Computed values

HSE06 predicts that γ-TiCu (+0.75% shear strain between [110] and [001]) has a DOS within ~0.2 eV of E_F of 0.437 states/eV per atom, an average Fermi velocity of 4.753 10⁵ m/s, a strain energy per atom of 0.241 meV per atom and a τ of 0.647 GPa.
PET-OMat-S (machine-learned potential) gives ZnHg₅S₂Te₄ (#156) a compression modulus of 37 GPa.
PET-OMat-S (machine-learned potential) predicts that Cd6ZnS2Se5 (R3m) (-3.6% biaxial strain in the (0001) plane) has a strain energy per atom of 20.03 meV per atom and a mean biaxial stress (tension positive) of -3.280 GPa.
r²SCAN+D3(BJ) predicts that C₁₂H₁₂N₂Te₂ (#2) (at 8 GPa) has a longest N bond length in the first coordination shell of 1.330 Å and a volume strain ε_V of -23.99 %.
r²SCAN+rVV10 predicts that TaWRuNi₅ (#38) has a DOS within ~0.2 eV of E_F of 0.621 states/eV per atom.
MACE-MPA-0 (machine-learned potential) predicts that FePt₂Pd₆ (#12) has a compression modulus of 185 GPa.
PBEsol gives Zn2STe (R3m) a formation energy per atom of -0.53 eV/atom.
PBEsol predicts that PtPd₂In (#123) has a Debye temperature from elastic constants of 274.6 K.
DD-PBE0 gives InGaAl₂N₄ (#12) a calculated band-gap energy of 3.35 eV.
MACE-MPA-0 (machine-learned potential) gives CuCN₂ (#166) (-1.5% uniaxial strain along [0001]) a volume of 10.1 Å³/atom. Experimentally, unstrained CuCN2 (Cmcm) has a volume of 10.86 Å³/atom (diffraction).
rSCAN gives IrPtCuAl6 (P4mm) (remark: doubtful: it includes the strain energy of another functional's geometry) a formation energy per atom of -0.47 eV/atom.
mBEEF predicts that Zr₆ZnBi₂ (#189) has a formation energy per atom of -0.43 eV/atom.
PBEsol+SOC predicts that alpha-Fe has a magnetic moment of 2.09 Bohr magnetons per atom. As measured, it has a saturation moment per atom of 2.2 μB (bcc, 0 K).
HSE06 predicts that Pu2Pt2Ga (P4/mbm) (remark: not the ground state) has a volume of 22.2 Å³/atom.
PBEsol gives Pu2O2S (P-3m1) (+0.8% uniaxial strain along [0001]) a maximum local spin moment of 4.201 μ_B, a strain energy per atom of 0.480 meV per atom and a σ_uniaxial (tensile > 0) of 1.159 GPa.
OFR2 predicts that Cu₅Sn (#12) (remark: doubtful: it includes the strain energy of another functional's geometry) has a formation energy per atom of 0.05 eV/atom.
rev-vdW-DF2 predicts that Ba₂Li₂STeF₂ (#99) has a formation energy per atom of -2.53 eV/atom.
GW (G₀W₀@r²SCAN) predicts that CdIn2SiO6 (R3) (+4.5% uniaxial strain along [0001], other dimensions held) has a calculated band-gap energy of 2.49 eV.
N12 predicts that Al7PSb6 (I-4m2) (+1.5% uniaxial strain along [100]) has a calculated lowest direct bandgap of 0.776 eV.
PET-OMat-S (machine-learned potential) predicts that TiFeNi₂ (#139) (on the lattice of TiFePt2) has a Hill-averaged shear modulus G_H of 34.97 GPa, an isotropic Young's modulus in the Voigt–Reuss–Hill (VRH) scheme of 89.82 GPa, an elastic tensor component C11 of 94.15 GPa, an elastic tensor component C12 of 63.49 GPa, an elastic tensor component C13 of 50.17 GPa and an elastic tensor component C33 of 108.2 GPa.
HSE06 predicts that Ac₂SeTeF₂ (#164) has a calculated lowest direct bandgap of 2.274 eV, a Hill-averaged shear modulus G_H of 40.37 GPa, an isotropic Young's modulus in the Voigt–Reuss–Hill (VRH) scheme of 102.6 GPa, an elastic tensor component C11 of 142.4 GPa, an elastic tensor component C12 of 64.38 GPa and an elastic tensor component C13 of 41.20 GPa.
PBEsol+DMFT gives Ta₂TiSiC₄ (#156) a largest paramagnetic-state d-shell local moment at long times of 0.101 μ_B, a largest instantaneous d-shell magnetic moment of 1.476 μ_B and a quasiparticle mass enhancement factor m*/m_b of 1.048.
EAM (force field) predicts that TaMoPt₈ (#65) has a compression modulus of 222 GPa.
PBEsol gives CaNi₂O₃ (#71) a formation energy per atom of -1.38 eV/atom.